{"formula": "BiTlF4", "sg": "R-3m", "xc": "r2SCAN meta-GGA", "remark": "without LO-TO splitting", "top zone-centre optical mode [cm-1]": 414}
{"formula": "InAg3Sr2", "sg": "Cm", "case": "under 3 GPa", "xc": "r²SCAN+SOC", "calculated electronic band gap [eV]": 0.0}
{"formula": "Cd3HgSTe3", "sg": "P3m1", "case": "cell parameters taken from HgZn3STe3", "xc": "MACE-MPA-0 (machine-learned potential)", "remark": "without LO-TO splitting", "top zone-centre optical mode [cm-1]": 286}
{"formula": "TiTaC2", "sg": "R3m", "xc": "DFT-LDA", "DOS within ~0.2 eV of EF [states/eV per atom]": 0.451, "avg. Fermi velocity vF [10⁵ m/s]": 3.469}
{"formula": "GaIn5S8", "sg": "I-4", "case": "uniaxial strain ε = -2% along [110]", "xc": "DFT (PBEsol)", "lowest ω_opt(Γ) (< 0 if imaginary) [cm-1]": 32.31}
{"formula": "KMg2Cd2Bi3", "sg": "R-3m", "xc": "DFT (PBEsol)", "enthalpy of formation [eV atom⁻¹]": -0.2}
{"formula": "Cu4Mg3S5Se2", "sg": "R3m", "xc": "MACE-MPA-0 (machine-learned potential)", "remark": "without LO-TO splitting", "top zone-centre optical mode [cm-1]": 333}
{"formula": "frankdicksonite (barium fluoride)", "case": "+0.8% (110) biaxial strain", "measured": "unstrained BaF2 (Fm-3m): smallest direct gap = 11.0 eV (far-UV reflectance)", "xc": "DFT-LDA", "calculated minimum direct energy gap [eV]": 6.520}
{"formula": "FeIr2Rh", "sg": "I-4m2", "case": "at 4 GPa", "xc": "r2SCAN meta-GGA", "a [Å]": 3.783, "cell length c [Å]": 7.535, "density [g cm⁻³]": 16.73, "average nearest-neighbour interatomic distance [Å]": 2.670}
{"formula": "SnNi2Ta2", "sg": "Cmmm", "xc": "HISS", "calculated electronic band gap [eV]": 0.0}
{"formula": "Rb2CdF2I2", "sg": "I4/mmm", "case": "-1.5% biaxial strain in the (001) plane", "xc": "SOGGA", "remark": "without LO-TO splitting", "top zone-centre optical mode [cm-1]": 250}
{"formula": "Cs2Be2PAs", "sg": "P-6m2", "xc": "PET-OMat-S (machine-learned potential)", "lowest ω_opt(Γ) (< 0 if imaginary) [cm-1]": -33.59}